Calculated properties

stishovite (silicon(IV) oxide) (P4₂/mnm, #136)
functional: HSE06@PBE
calculated Eg (direct): 7.226 eV
experiment: optical gap = 8.75 eV (single crystal, 290 K, optical absorption threshold)

Sn₄Ge₂Se₃Te₃ (P2/m, #10), at p = 4 GPa
functional: TPSS
calculated energy gap: 0.00 eV

WRe (Cmmm), -2% biaxial strain in the (100) plane
functional: SevenNet-l3i5 (machine-learned potential)
lowest zone-center optical phonon frequency (negative if imaginary): 60.02 cm^-1

Re₂MoO₉ (P4/mmm, #123), +4.5% (110) biaxial strain
functional: LDA
out-of-plane strain normal to (110): -3.514 %

Ga₄Te₂SeS (P3m1, #156)
functional: PBE+D4
remark: doubtful: it includes the strain energy of another functional's geometry
ΔEf: -0.43 eV/atom

SiGe (P63mc)
functional: PBEsol
calculated Eg (direct): 0.268 eV

Zr₆NbN₇ (R-3m, #166)
functional: PBEsol
length of lattice vector a: 3.202 Å
c lattice constant: 54.78 Å
crystal density: 7.559 g/cm^3
mean nearest-neighbour distance: 2.257 Å
shortest Nb–neighbor distance in the first coordination shell: 2.223 Å
longest center-to-vertex distance in the Nb coordination polyhedron: 2.223 Å

MnS2 (R-3m)
functional: r2SCAN+rVV10
largest single-site spin moment (m_max): 3.158 μB
experiment: MnS2 (pyrite, Pa-3): ordered moment = 5 μB (for Mn)

Pb2SSe (R-3m), +1% biaxial strain in the (11-20) plane
functional: PBE
c lattice constant: 21.39 Å
crystal density: 7.548 g/cm^3
mean nearest-neighbour distance: 3.040 Å
shortest Pb–neighbor distance in the first coordination shell: 3.020 Å
longest center-to-vertex distance in the Pb coordination polyhedron: 3.122 Å
out-of-plane strain normal to (11-20): -0.724 %

MgScSe₂I (I-4m2, #119), at p = 3 GPa
functional: HSE03
calculated Eg (direct): 2.526 eV

Sc₂PbSnO₆ (R3, #146)
functional: PBEsol
volume: 13.0 Å^3/atom

LiCu₂H₆ (P321, #150)
functional: PBEsol
ΔEf: 0.13 eV/atom

yttrium monoaluminate (YAlO₃) (R32, #155), ε_[1-100] = -1.2%, uniaxial
functional: WC
remark: doubtful
hole eff. mass (directional harmonic avg.): 1.655 m0

Ge₂SiN₄ (Cc, #9), -3% (010) biaxial strain
functional: PBE
remark: doubtful
hole eff. mass (directional harmonic avg.): 1.213 m0

Swarts reagent (SbF₃) (Fm-3m, #225)
functional: SevenNet-l3i5 (machine-learned potential)
ΔEf: -1.95 eV/atom
experiment: SbF3 (Ama2): formation enthalpy = -216.6 kcal/mol, or -2.348 eV/atom (298 K)

Pb4S3Te (R-3m)
functional: r2SCAN
calculated energy gap: 0.79 eV

GaBP₂ (P3m1, #156)
functional: PBE
ΔEf: -0.14 eV/atom

cadmium metastannate (CdSnO₃) (C2/m, #12), -1% (010) biaxial strain
functional: MACE-MPA-0 (machine-learned potential)
strain energy: 1.774 meV atom⁻¹
average in-plane stress (tensile positive): -1.974 GPa

hcp Pd (P63/mmc)
functional: GFN1-xTB (tight binding)
remark: without LO-TO splitting
highest-frequency Γ mode without LO–TO splitting: 182 cm^-1

MgFe₁₀ZnO₁₆ (Cm, #8)
functional: PBE+U
length of lattice vector a: 10.47 Å
lattice parameter b: 6.071 Å
c lattice constant: 10.47 Å
conventional unit cell angle β: 109.1 deg

Sn₃CGe₂ (I-4m2, #119)
functional: LDA
remark: without LO-TO splitting
highest-frequency Γ mode without LO–TO splitting: 452 cm^-1

Li2Pt (P63/mmc)
functional: rSCAN
volume: 13.6 Å^3/atom
experiment: Li2Pt (P6/mmm): volume = 13.52 Å³/atom (diffraction)

MgFeO₃ (R-3, #148), ε_[0001] = +1%, uniaxial
functional: PET-OMat-S (machine-learned potential)
volume: 10.5 Å^3/atom

EuNi₂Ge₃ (I4/mmm, #139)
functional: PBE+U
magnetic moment per atom: 1.20 μ_B/atom